DFT (PBE) gives Fe2AlB2 (space group Cmmm) (-0.5% biaxial strain in the (100) plane) a net spin moment of 0.52 μB per atom. Experiment gives Fe2AlB2 (Cmmm) a net moment of 0.48 μB/atom (at 2 K, by magnetometry, on a single crystal).
DFT (PBEsol) gives tetragonal monostrontium ruthenate (space group I4/mcm, No. 140) a net spin moment of 0.32 μB per atom. In experiments on SrRuO3 (Pnma), the saturation moment per atom is 0.32 μB.
DFT (PBE) gives Cr$_2$WMoN$_4$ (space group Pmm2, No. 25) a net spin moment of 0.33 μB per atom.
revPBE predicts that spinel GeFe$_2$O$_4$ (pressurized to 3 GPa) has a net spin moment of 1.14 μB per atom.